PET-OMat-S (machine-learned potential) run on In3Ga2AlN6 in P3m1, no. 156 finished: volume per atom = 13.7 Å3/atom
rev-vdW-DF2 run on Mo4SeTe7 in Pm, no. 6, (001) plane strained biaxially by -0.8% finished: E_strain = 1.654 meV/atom, half-trace of the in-plane stress tensor (compression negative) = -1.277 GPa
PET-OMat-S (machine-learned potential) run on ScZnGe in P-62m, no. 189 finished: elastic stiffness c44 = 50.43 GPa, Hill-averaged Poisson ratio = 0.311, polycrystalline longitudinal elastic wave velocity vl = 4.850 km s⁻¹, polycrystalline transverse sound velocity = 2.538 km s⁻¹, elastic Debye temperature θD = 323.7 K
PBE run on InSbSeTe2 in Imm2, no. 44 finished: density = 6.337 g/cm³, mean nearest-neighbour distance = 3.044 Å, a-axis length = 4.383 Å, unit cell dimension b = 6.109 Å, lattice parameter c = 22.34 Å, average distance from the In site to its 6 nearest neighbors = 3.107 Å
r2SCAN+rVV10 run on HfSnSe4 in P-3m1, no. 164 finished: volume per atom = 25.8 Å3/atom
EAM (force field) run on hcp Ru in P63/mmc, -0.8% biaxial strain in the (10-10) plane finished: volume per atom = 13.5 Å3/atom [experimental value: unstrained Ru (P63/mmc): volume 13.57 Å³/atom (diffraction)]
WC run on TiMoN2 in P3m1, -4.5% biaxial strain in the (10-10) plane, other dimensions held finished: electronic density of states near the Fermi level (within about 0.4 eV) = 0.376 states/eV per atom
LDA run on sulfur hexachloride (SCl6) in Im-3m, no. 229 (remark: doubtful: it includes the strain energy of another functional's geometry) finished: formation energy from the elements = -0.22 eV/atom
PBE run on LiLaW2Se8 in I-4, no. 82 (remark: doubtful: it includes the strain energy of another functional's geometry) finished: formation energy from the elements = -0.57 eV/atom
PBEsol run on MgZn2O3 in R3, +0.8% biaxial strain in the (0001) plane finished: CBM effective mass = 0.22 m_0
PBE0@PBE run on Li2TaNbO6 in Amm2, no. 38 finished: computed lowest direct band-gap energy E_dir = 6.192 eV
r²SCAN run on CsLu2CAs in P4mm, no. 99 (remark: doubtful: it includes the strain energy of another functional's geometry) finished: formation energy from the elements = -0.55 eV/atom
PBE run on Fe2Co3Ni3 in P-4m2, no. 115, (001) plane strained biaxially by -2.4% finished: magnetization M = 1.49 μB/atom
PBEsol run on LaPO4 in P6222 finished: volume per atom = 16.0 Å3/atom [experimental value: LaPO4 (P21/c): volume 12.79 Å³/atom (diffraction)]
LDA run on Sr2ZrSnO6 in P4/mmm, no. 123, using the Sr2RuSnO6 cell parameters finished: mean nearest-neighbour distance = 2.122 Å, average distance from the Zr site to its 6 nearest neighbors = 1.985 Å
GFN1-xTB (tight binding) run on Ge3Sn in P3m1, no. 156 (remark: without LO-TO splitting) finished: highest Γ-point phonon frequency = 242 cm-1